First-principles data

ZnCdSe₂ (space group No. 186)
functional: vdW-DF-C09
hole effective mass (harmonic mean over directions): 0.220 m_0

fcc copper
functional: PBE
atomic volume: 12.0 Å³ per atom
measured: volume 11.81 Å³/atom (diffraction)